Computed values

PBE+D3 run on rock-salt LaS (Fm-3m), at 2 GPa finished: mean density of states in a window of roughly ±0.2 eV centred on EF = 0.542 states/eV per atom, Fermi-surface average of vF = 7.269 10⁵ m/s, unscreened plasma energy averaged over polarisation directions = 5.920 eV, directionally averaged resistivity–mean free path product = 10.89 10⁻¹⁶ Ω m²
PBEsol run on Ge2Sn (I41/amd) finished: mean atomic volume = 26.7 Å³/atom
PET-OMat-S (machine-learned potential) run on GaAlBP3 (P3m1) finished: lowest optical phonon frequency at Γ (imaginary shown as negative) = 82.62 cm-1, isotropic average of the lattice thermal conductivity tensor at 300 K = 23.94 W m-1 K-1, basal-plane (⊥ c) lattice thermal conductivity at T = 300 K = 25.88 W m-1 K-1, lattice thermal conductivity parallel to c (300 K) = 20.04 W m-1 K-1, κl,avg (300 K, no isotope scattering) = 24.53 W m-1 K-1
PBEsol run on NaNSiO (R3m) finished: lowest optical phonon frequency at Γ (imaginary shown as negative) = -53.21 cm-1
PBE run on fcc lanthanum trihydride finished: mean atomic volume = 10.8 Å³/atom
PBE run on ordered AlP0.5As0.5 (R-3m) finished: formation energy = -0.29 eV atom⁻¹
r2SCAN run on rock salt lutetium monosulfide (Fm-3m) finished: mean atomic volume = 19.3 Å³/atom; vs lab value: volume = 18.85 Å³/atom (diffraction)
PBE run on Nb2TaCN2 (P3m1) finished: mean atomic volume = 11.1 Å³/atom